Calculated properties

Crystal  Symmetry  measured  Functional  Result
Ir2AlB2  I4/mmm  -  r²SCAN  permittivity at 633 nm (ε1) 5.6; permittivity at 633 nm (ε2) 4.3
Sc2SnSe  Pmmn  -  r²SCAN  colour CIELAB (L*) 74; colour CIELAB (a*) 0.00; colour CIELAB (b*) 3; colour CIELAB (C*) 3
BaMnF4  I41/amd, No. 141  -  r²SCAN+U  field gradient Vzz (Ba) 0.92 ×10²¹ V/m²; field gradient's asymmetry (Ba) 0.00; quadrupole coupling size (Ba) 5.25 MHz; highest NQR line (Ba) 2.63 MHz; field gradient Vzz (Mn) -5.87 ×10²¹ V/m²; field gradient's asymmetry (Mn) 0.00
K2S2O7  C2/c  -  r²SCAN  electron mass (at 2° from [101]) 0.48 m_e; electron mass (along b) 0.66 m_e; electron mass (at 27° from [10−1]) 0.68 m_e
V2FeRh  P4/mmm, No. 123  -  r²SCAN  elastic constant (C11) 251 GPa; elastic constant (C12) 90.2 GPa; elastic constant (C13) 141 GPa; elastic constant (C33) 249 GPa; elastic constant (C44) 105 GPa; elastic constant (C66) 88.5 GPa
Sc6RhTe2  P-62m, No. 189  -  r²SCAN  colour CIELAB (L*) 72; colour CIELAB (a*) 7; colour CIELAB (b*) 7; colour CIELAB (C*) 10
VMo2B2  P4/mbm  -  r²SCAN  elastic constant (C11) 591 GPa; elastic constant (C12) 152 GPa; elastic constant (C13) 175 GPa; elastic constant (C33) 574 GPa; elastic constant (C44) 221 GPa; elastic constant (C66) 182 GPa
LaYPt2Ge4  Immm, No. 71  -  r²SCAN  formation energy -1.0 eV/atom
Sr2LaN2  R-3m  -  r²SCAN+rVV10  interband ε2 (0.5 eV) 0.00; interband ε2 (0.75 eV) 0.08; interband ε2 (1 eV) 0.51; interband ε2 (1.25 eV) 1.6; interband ε2 (1.5 eV) 3.3; interband ε2 (2 eV) 4.6
Pb2SeBr2  R-3m, No. 166  -  r²SCAN+rVV10 shifted to the HSE06 gap  refractive index at 589 nm (across c) 3.09; refractive index at 589 nm (along c) 2.98
CuMn5Se8  F-43m, No. 216  -  r²SCAN  formation energy -0.7 eV/atom
C30H32N2O2S2Si2  P-1, No. 2  -  r²SCAN+rVV10  energy above hull 285 meV/atom; cohesive energy 4.87 eV/atom; density 1.31 g/cm³
Ti2TaC3  Pnma, No. 62  -  r²SCAN  interband ε2 (3 eV) 16; interband ε2 (5 eV) 11
ZrTa5C5  C2/m  -  r²SCAN  plasma frequency 3.86 eV; rms Fermi velocity 4.93 ×10⁵ m/s; resistivity times mean free path 18.0 ×10⁻¹⁶ Ω m²; lowest plasma frequency 3.41 eV; highest plasma frequency 4.10 eV; resistivity times mean free path along best axis 16.3 ×10⁻¹⁶ Ω m²
Ba4Sr15Mg  P4/mmm, No. 123  -  r²SCAN  magnetic moment 0.0 μB/atom
SnP2O6  C2221, No. 20  -  r²SCAN  nearest neighbours (P–O) 1.48 Å; nearest neighbours (Sn–O) 2.15 Å
Rb3HgMn2Br9  P-3m1, No. 164  -  HSE  theoretical least direct gap 1.95 eV; theoretical band gap with spin-orbit coupling 1.85 eV
Fr2RbCmF6  Fm-3m, No. 225  -  r²SCAN  mean Bader basin volume (Fr) 43.8 Å³; mean Bader basin volume (Rb) 24.2 Å³; mean Bader basin volume (Cm) 17.4 Å³; mean Bader basin volume (F) 18.6 Å³
Rb2KMoO4  C2  -  r²SCAN+U  hole mass (along a) 4.2 m_e; hole mass (normal to the ab plane) 15 m_e; hole mass (along b) 20 m_e
NaTlS3  Cm, No. 8  -  HSE  theoretical band gap 1.9 eV
TcOCl4  P21/c, No. 14  -  r²SCAN+rVV10  formation energy -1.0 eV/atom
In(NH3)3Cl3  P-1  volume = 12.14 Å³/atom (293 K, diffraction)  r²SCAN+rVV10  volume 12 Å³/atom
La2Ga3Ge2  C2/m, No. 12  -  r²SCAN  electrons per atom (filled shells, La 5d) 2.1; band centre from the Fermi level (filled shells, La 5d) -2.56 eV; electrons per atom (filled shells, La 4f) 0.2; band centre from the Fermi level (filled shells, La 4f) -1.59 eV; electrons per atom (filled shells, Ga 4s) 1.0; band centre from the Fermi level (filled shells, Ga 4s) -6.92 eV
La3Ni7Ga2  R-3m  -  r²SCAN  colour CIELAB (L*) 79; colour CIELAB (a*) 1; colour CIELAB (b*) 1; colour CIELAB (C*) 2
Y2Zr2O5Se2  I4/mmm, No. 139  -  r²SCAN  shear modulus 52.3 GPa; Young's modulus 137 GPa; Poisson ratio 0.31; density 5.18 g/cm³; hydrostatic bulk modulus 121 GPa; universal anisotropy index 0.84
C12H15F3N4O2Sn  P-1, No. 2  -  HSE  theoretical band gap 5.3 eV
BaSrNiF6  P-31c, No. 163  -  r²SCAN+U  electron density of states mass 20 m_e; effective density of conduction states at 300 K 2.3e+21 per cm³; distance to the next conduction band of its spin 0.00 eV; distance to the conduction bottom of the other spin 0.14 eV; hole density of states mass 33 m_e; effective density of valence states at 300 K 4.7e+21 per cm³
Tl2PbNi2O6  C2/m, No. 12  -  r²SCAN+U  electrons per atom (filled shells, Pb 6p) 0.9; band centre from the Fermi level (filled shells, Pb 6p) -4.65 eV; electrons per atom (filled shells, Ni 3d) 8.2; band centre from the Fermi level (filled shells, Ni 3d) -3.41 eV; electrons per atom (filled shells, O 2p) 4.9; band centre from the Fermi level (filled shells, O 2p) -3.35 eV
BiAlOsO6  P312, No. 149  -  r²SCAN  mean Bader charge (Bi) 2.12 e; mean Bader charge (Al) 2.59 e; mean Bader charge (Os) 2.53 e; mean Bader charge (O) -1.21 e
LaNi2In5  Immm, No. 71  -  r²SCAN  unscreened plasma energy of free electrons 4.52 eV; least unscreened plasma energy over polarisations 3.93 eV; lowest plasmon 12.02 eV; plasmonic quality −ε1/ε2 at 633 nm 0.05; sunlight absorbed by an opaque piece 41 %; daylight through a 10 nm film 22 %
Li2SrThCl8  P2/m, No. 10  -  HSE  theoretical band gap 5.5 eV
Y4SbPSe2  P2/m, No. 10  -  r²SCAN+rVV10  states at the Fermi level per eV per atom of its element (Y 4d) 0.61; states at the Fermi level per eV per atom of its element (Sb 5s) 0.003; states at the Fermi level per eV per atom of its element (Sb 5p) 0.11; states at the Fermi level per eV per atom of its element (P 3p) 0.065; states at the Fermi level per eV per atom of its element (Se 4p) 0.077